PbCs₂Se₂O₈ (R3̄m, No. 166) was studied in DSH, where its calculated direct gap Eg,dir equals 7.407 eV.
B3As2Sb (I-4m2) (+2% biaxial strain in the (001) plane) was studied in GW (G0W0 from PBEsol), where its calculated Eg equals 1.09 eV.
K2Na2ThS4 (C2/m) was studied in r²SCAN (remark: without LO-TO splitting), where its ω_max(Γ) equals 295 cm-1.
CrSbF₆ (R3̄, No. 148) (applied [11̄00]–[0001] shear of +1.5%) was studied in OFR2, where its net spin moment equals 0.38 μB/atom.
CrK₂OCl₅ (Cm, No. 8) was studied in GGA-PBEsol, where its cell volume per atom equals 25.7 A^3/atom.
FePt5 (Cmmm) was studied in r²SCAN, where its ΔHf equals -0.22 eV per atom.
AuCaAs (Amm2, No. 38) was studied in AM05, where its cell volume per atom equals 22.3 A^3/atom.
Within rev-vdW-DF2, Pb₅S₂Se₃ (I4/mmm, No. 139) is found to have a cell volume per atom of 29.4 A^3/atom.
Within r²SCAN, AgCu2AsS4 (I-42m) is found to have an average electron effective mass of 0.11 m₀.
Within MS-PBEl, Zn₂SrGeSi (I4mm, No. 107) is found to have a N(E) within ~0.2 eV of EF of 0.190 states/eV per atom.
Within HSE, Hf2CS MAX phase (P63/mmc) is found to have a N(E) within ~0.2 eV of EF of 0.157 states/eV per atom.
Ca2CdNi2 (Immm) was studied in GGA-PBEsol, where its N(E) within ~0.2 eV of EF equals 0.533 states/eV per atom, its Voigt–Reuss–Hill shear modulus equals 28.90 GPa, its aggregate Young's modulus Y (VRH) equals 75.24 GPa, its ν_VRH equals 0.302, its longitudinal sound velocity vl (polycrystalline) equals 4.437 km s⁻¹ and its polycrystalline shear wave velocity equals 2.364 km s⁻¹.
Within GGA-PBEsol, elpasolite FeNaCs₂Cl₆ is found to have a largest single-site spin moment (m_max) of 3.900 Bohr magnetons. Experiment gives it an ordered moment of 3.4 μB (for Fe, 1.5 K, neutron powder diffraction).
LaAuOS (Cmme) was studied in r²SCAN, where its ΔHf equals -2.25 eV per atom.
MoW₂VSi₈ (Cmmm, No. 65) was studied in PET-OMat-S (machine-learned potential), where its Voigt–Reuss–Hill shear modulus equals 155.1 GPa, its aggregate Young's modulus Y (VRH) equals 370.0 GPa, its ν_VRH equals 0.193, its longitudinal sound velocity vl (polycrystalline) equals 7.322 km s⁻¹, its polycrystalline shear wave velocity equals 4.516 km s⁻¹ and its Debye temperature (elastic) equals 623.6 K.
GaPd₂Y (Fm3̄m, No. 225) was studied in HISS, where its calculated Eg equals 0.00 eV.
Within M06-SX, GaNaI₄ (I4̄, No. 82) is found to have a calculated Eg of 4.26 eV.
WNi4 (I4/mmm) was studied in MACE-MPA-0 (machine-learned potential), where its cell volume per atom equals 11.9 A^3/atom. When WNi4 (I4/m) is measured, the volume is 11.67 Å³/atom (diffraction).
Within r²SCAN, Rb4AuI3 (Cmmm) is found to have a cell volume per atom of 48.7 A^3/atom.
Co₂LuLaSi₂ (Imma, No. 74) was studied in r²SCAN (remark: without LO-TO splitting), where its ω_max(Γ) equals 400 cm-1.
Within DFT-LDA, Ga₃NAs₂ (P3m1, No. 156) is found to have a lowest q = 0 optical phonon frequency ν_opt (minus sign if imaginary) of 52.81 cm-1.
Ir₃Mg (Imm2, No. 44) (at 6 GPa) was studied in r²SCAN, where its cell volume per atom equals 14.1 A^3/atom.
Within SevenNet-l3i5 (machine-learned potential), FeB-type TiSi (Pnma) is found to have a lowest q = 0 optical phonon frequency ν_opt (minus sign if imaginary) of 156.8 cm-1.
Within PET-MAD-S 1.6 (machine-learned potential), TiAg₂Li₂S₄ (C222, No. 21) is found to have a ΔHf of -0.94 eV per atom.
MgCd2STe2 (P3m1) was studied in PET-MAD-S 1.6 (machine-learned potential), where its lowest q = 0 optical phonon frequency ν_opt (minus sign if imaginary) equals 27.42 cm-1.
Within HSE, PbCoFe₂ (F4̄3m, No. 216) (remark: doubtful: the run may have ended in a false, metastable or unconverged electronic or spin state) is found to have a lowest q = 0 optical phonon frequency ν_opt (minus sign if imaginary) of -201.3 cm-1.
Ag₂HfMg (Fm3̄m, No. 225) was studied in r²SCAN, where its K0 equals 107 GPa.
InTl₂ScCl₆ (R3, No. 146) (+3% [11̄00] uniaxial strain) was studied in HSE, where its calculated direct gap Eg,dir equals 3.729 eV.
Within SG4, GaTi₃C (Pm3̄m, No. 221) is found to have a ΔHf of -0.70 eV per atom.
Within GGA-PBEsol, Sn₃Rh₂IrMn₃Ti₃ (Imm2, No. 44) (remark: doubtful: the gap is so narrow that the bands may be crossed or inverted) is found to have a calculated Eg of 0.02 eV.
Cd2LaS3 (P-3m1) was studied in PET-OMat-S (machine-learned potential) (remark: doubtful: it relaxed to a cell whose proportions differ from the given one's by over 8%; without LO-TO splitting), where its ω_max(Γ) equals 208 cm-1.
Within HSE06+D3, AlAsSnSe (P3m1, No. 156) is found to have a calculated direct gap Eg,dir of 1.269 eV.